A (100) surface slab of OsSb$_2$ (roughly 9 Å in thickness, outermost Sb sites occupied by Bi) was studied in PBEsol, where its mean distance to the nearest neighbour equals 2.592 Å, its height between the outermost atoms equals 8.482 Å and its distance from a replaced site to the nearest atom of the rest of the film equals 2.643 Å. Within PBEsol, the (0001) surface of hcp Mg [P63/mmc] (7.7 Å film) (remark: doubtful: the k-mesh, or the interpolation on it, may be too coarse) is found to have a density of states within about 0.2 eV of the Fermi level of 0.424 states/eV per atom. the (110) ordered Hf$_{0.5}$Zr$_{0.5}$O$_2$ surface [I4$_1$/a, #88] (3.6 Å thick layer) was studied in vdW-DF-C09 (remark: doubtful: it includes the strain energy of another functional's geometry), where its surface energy equals 1.3 J/m². the (10$\bar{1}$0) CoRe$_3$ surface [P6$_3$/mmc, #194] (13.8 Å thick layer) was studied in LDA, where its surface energy equals 3.8 J/m². Within PBE0@PBE, the (11$\bar{2}$0) CuPt-type In$_{0.5}$Ga$_{0.5}$P surface (8.1 Å thick layer) is found to have an electron affinity of 3.3 eV. Within PBE, a (11-20) film of Sb (about 11 Å thick) (remark: doubtful) is found to have a density of states within about 0.2 eV of the Fermi level of 0.141 states/eV per atom. Within PBEsol, Co substituting for Ni in Ni [Fm-3m] (1 in 27) is found to have a density of states within about 0.4 eV of the Fermi level of 1.467 states/eV per atom, a spin polarisation near the Fermi level of -67.14 % and a largest spin moment on one atom of 1.793 μB. Bi2InSbS2Te4 [Pm] was studied in PBE+D3(BJ), where its volume equals 29 Å³ per atom. HfSiO4 [P21] was studied in MACE-MPA-0 (machine-learned potential), where its volume equals 20 Å³ per atom. Experiment gives HfSiO4 (I41/amd) a volume of 10.73 Å³/atom (diffraction). Within PBEsol, a neutral O vacancy (site 2 of 2) in BaSrNb2O6 [Cmmm] (30-atom cell) is found to have a density of states within about 0.4 eV of the Fermi level of 0.311 states/eV per atom. Within PBE+D3(BJ), a sheet of Mo3SSe5 [Cm] (3 layers) is found to have a computed band gap of 0.8 eV. 2H-SiC (-0.75% biaxial strain in the (0001) plane) was studied in PBE+D3, where its computed widest gap near the Fermi level equals 2.183 eV and its computed gap between filled and empty levels equals 2.183 eV. As measured, unstrained SiC (2H, P63mc) has a band gap of 3.33 eV (indirect). Within PBE, the (100) rutile GeO$_2$ surface (9.0 Å thick layer) is found to have a surface energy of 0.8 J/m². Within PW91, the (111) Cu3Au-type Pt$_3$Mn surface (4.5 Å thick layer) is found to have a magnetic moment of 1.2 μB per atom. Within LDA, an ultrathin sheet of TiHf$_2$Se$_6$ [C2/m, #12] (number of layers: 2) is found to have a work function of 5.6 eV. the (001) epsilon-FeSi-type NiSi surface (4.5 Å thick layer) was studied in PBEsol, where its surface energy equals 1.2 J/m².